Computed values

DFT-PBE gives CaSrTi<sub>2</sub>O<sub>6</sub> in #123 (in the PbSrTi<sub>2</sub>O<sub>6</sub> lattice) a theoretical energy band gap of 1.80 eV. When unstrained Os (P63/mmc) is measured, the band gap is 0 eV (a metal, no gap). DFT-PBEsol predicts that Os in #194 (+2% axial strain in the [11-20] direction) has a theoretical energy band gap of 0.00 eV.